DFT results

Compound & Symmetry & System & Theory & Remark & Result & observed \\
\hline
GaSc$_2$N$_3$ & No. 164 & biaxially strained by +2.4% in the (0001) plane & LAK & - & electron band mass 0.47 m_0 & - \\
VTi$_2$ZrSi$_4$ & No. 47 & under an applied pressure of 3 GPa & r²SCAN+D3(BJ)-ATM & - & average volume per atom 14.4 Å³/atom & - \\
VHf$_3$O$_8$ & No. 25 & - & DFT (LDA) & doubtful & electronic density of states near the Fermi level (within about 0.4 eV) 0.190 states/eV per atom; spin polarization near the Fermi level 96.26 % & - \\
SnGe$_2$O$_6$ & No. 5 & C2 ordering, 33% unlike pairs & DFT-PBE & - & ΔH$_f$ -1.50 eV atom⁻¹ & - \\
GaLu$_2$Mg & No. 225 & at the lattice parameters of MgLu$_2$Al & MACE-MPA-0 (machine-learned potential) & - & K$_0$ 52 GPa & - \\
xenotime YPO$_4$ & No. 141 & - & DFT-PBE & - & minimum optical phonon frequency ω$_{min}$ at the Γ point (imaginary modes negative) 119.7 1/cm & - \\
ordered In$_{0.5}$Ga$_{0.5}$Sb & No. 156 & - & PET-OMat-S (machine-learned potential) & - & G$_{Hill}$ 20.87 GPa; Hill Young's modulus E$_H$ 53.10 GPa; elastic stiffness constant C$_{11}$ 68.27 GPa; elastic stiffness constant C$_{12}$ 27.68 GPa; elastic stiffness constant C$_{13}$ 19.11 GPa; elastic stiffness constant C$_{33}$ 80.81 GPa & - \\
ordered Ge$_{0.5}$Si$_{0.5}$O$_2$ & No. 44 & under an applied pressure of 2.5 GPa & HSE06@PBE & - & calculated minimum direct band gap 6.276 eV & - \\
Zn$_3$Cd$_2$MgSe$_6$ & No. 157 & +1.2% uniaxial deformation along [1$\bar{1}$00] & DFT (LDA) & - & m$_h$* (harmonic average over directions) 0.260 m_0; E(ε) − E(0) 0.611 meV atom⁻¹; uniaxial tensile stress (negative in compression) 0.683 GPa & - \\
HfWO4 & P4/mmm & +0.75% uniaxial strain along [001] & WC & - & electronic density of states near the Fermi level (within about 0.2 eV) 0.728 states/eV per atom & - \\
TiGeSi$_2$O$_8$ & No. 156 & - & PET-OMAD-S (machine-learned potential) & - & average volume per atom 19.6 Å³/atom & - \\
WCrO6 & P4212 & - & DFT-PBE & - & electronic density of states near the Fermi level (within about 0.4 eV) 0.109 states/eV per atom & - \\
ordered Sn$_{0.375}$Si$_{0.625}$ & No. 160 & biaxially strained by -1% in the (0001) plane & DFT-PBE & doubtful & electronic density of states near the Fermi level (within about 0.2 eV) 0.026 states/eV per atom & - \\
BiFe$_2$KAs & No. 107 & biaxially strained by +2.25% in the (100) plane & DFT (r2SCAN) & - & total magnetic moment per atom 0.86 μB per atom & - \\
PbMg$_2$ & No. 225 & under an applied pressure of 2 GPa & DFT-PBEsol & - & average volume per atom 25.2 Å³/atom & PbMg2 (Fm-3m) at ambient pressure: volume = 26.62 Å³/atom (diffraction) \\
GaScO$_3$ & No. 194 & +1% uniaxial deformation along [0001] & DFT (r2SCAN) & - & calculated E$_{gap}$ 3.47 eV & - \\